Computed values

ZrSiS in P4/nmm; B3LYP; B0 123 GPa [measured: bulk modulus = 141 GPa (tetragonal PbFCl-type, high-pressure synchrotron XRD)]